At the RPBE level, PbCd₂S₃ [Imm2, orthorhombic] shows a theoretical band gap of 2.00 eV.
According to optB88-vdW, Li₄MnCo₃O₈ [R3̄m, rhombohedral] has a net magnetic moment of 0.12 μB/atom.
According to PBEsol, hexagonal dinickel silicide has a lattice constant a of 3.870 Å, a lattice constant c of 4.914 Å, a density of 7.580 g/cm³ and a mean distance to the nearest neighbour of 2.309 Å. Measurements on it find a = 3.805, c = 4.89 Å (Ni2In type, high-temperature θ form) and a density of 7.88 g/cm³ (θ, hexagonal, X-ray).
At the LDA level, 2H-MoTe2 [P63/mmc] (-1% uniaxial strain along [11-20]) shows a theoretical band gap of 0.75 eV. Experimentally, unstrained MoTe2 (2H, P63/mmc) has a band gap of 1.0 eV (bulk, indirect).
At the revPBE+D3(BJ) level, ZnSiN₂ (zinc silicon nitride) [P3m1, trigonal] shows a mean electron effective mass of 0.25 m_e.
At the PET-OMat-S (machine-learned potential) level, Ni2Cu3 [C2/m] (+2.4% biaxial strain in the (001) plane) shows an energy relative to the unstrained cell of 8.612 meV/atom and a mean in-plane stress, positive in tension of 4.807 GPa.
According to LDA, B20 NiSi [P213] (remark: doubtful: the average over energy may be far from the value at the Fermi level itself, and can even change the other way) has a density of states within about 0.2 eV of the Fermi level of 0.340 states/eV per atom.
At the LDA level, MnSi₂ (manganese disilicide) [I4/mcm, tetragonal] shows an elastic constant C33 of 394.4 GPa, an elastic constant C44 of 106.5 GPa, a Poisson's ratio (Hill average) of 0.241, a longitudinal speed of sound in a polycrystal of 8.513 km/s, a transverse speed of sound in a polycrystal of 4.970 km/s and an elastic Debye temperature of 717.6 K.
At the MACE-MPA-0 (machine-learned potential) level, Ga₂InAlSb₄ [P3m1, trigonal] shows a shear modulus (Hill average) of 23.26 GPa, a Young's modulus (Hill average) of 59.86 GPa, an elastic constant C11 of 79.02 GPa, an elastic constant C12 of 35.17 GPa, an elastic constant C13 of 25.54 GPa and an elastic constant C33 of 91.09 GPa.
At the PBE level, Y₂Sc₂InN₅ [R3m, rhombohedral] (-4.5% biaxial strain in the (11-20) plane, other dimensions held) shows a hole mass (harmonic mean over directions) of 0.417 m_e, an energy relative to the unstrained cell of 79.40 meV/atom and a mean in-plane stress, positive in tension of -23.69 GPa.
According to HSEsol, WMo₃O₁₂ [Pm, monoclinic] has a theoretical band gap of 2.52 eV.
According to PBE, InGaAl₂O₆ [R3, rhombohedral] has a mean electron effective mass of 0.28 m_e.
According to PW91, Pb₃ZrTi₂O₉ [Pmm2, orthorhombic] has a theoretical smallest direct gap of 2.431 eV.
At the WC level, CrTaN₂ [P4/mmm, tetragonal] (spins alternating (001) planes) shows a net magnetic moment of 0.00 μB/atom.
According to PBEsol, PdH (palladium monohydride) [Fm3̄m, cubic] (+1.6% biaxial strain in the (001) plane) has a density of states within about 0.2 eV of the Fermi level of 0.236 states/eV per atom, a mean Fermi velocity of 7.674 10⁵ m/s, an energy relative to the unstrained cell of 1.673 meV/atom and a mean in-plane stress, positive in tension of 2.026 GPa.
According to LAK, TaNbN [Cm] (+4.5% biaxial strain in the (001) plane) has a density of states within about 0.2 eV of the Fermi level of 0.361 states/eV per atom.
According to SevenNet-l3i5+D3(BJ) (machine-learned potential), Sn4S7Se [Pm] (+3% uniaxial strain along [100]) has a volume of 23.6 Å³/atom.
According to PBEsol, Hf₅CN₄ [R3̄m, rhombohedral] (-1.2% biaxial strain in the (0001) plane) has a theoretical band gap of 0.00 eV.
At the vdW-DF-cx level, Li4AgBr5 [I4/mmm] shows a theoretical smallest direct gap of 3.695 eV.
According to PBEsol, HfZrSi2O8 [I-4m2] (+2% biaxial strain in the (110) plane, other dimensions held) has a mean in-plane stress, positive in tension of 9.894 GPa.
At the LAK level, Ta₄AlTe₄Se₄ [F4̄3m, cubic] shows a theoretical band gap of 0.00 eV.
According to PBE, Na (elemental sodium) [Im3̄m, cubic] has a density of states within about 0.2 eV of the Fermi level of 0.462 states/eV per atom, a mean Fermi velocity of 10.68 10⁵ m/s, a shear modulus (Hill average) of 2.70 GPa, a Young's modulus (Hill average) of 7.26 GPa, an elastic constant C11 of 8.68 GPa and an elastic constant C12 of 7.31 GPa. Measurements on Na (Im-3m) find a shear modulus of 2.53 GPa, a Young's modulus of 3.9 GPa (polycrystal, 295 K, nanoindentation), a C11 of 7.41 GPa (300 K) and a C12 of 6.1 GPa (single crystal, 300 K).
According to PBE, Y2Re4SiGeC2 [Amm2] (+0.8% biaxial strain in the (001) plane) has a volume of 16.1 Å³/atom.
At the rev-vdW-DF2 level, Ti₂Nb₃CrN₆ [P3m1, trigonal] (remark: doubtful: it includes the strain energy of another functional's geometry) shows a formation energy of -1.34 eV/atom.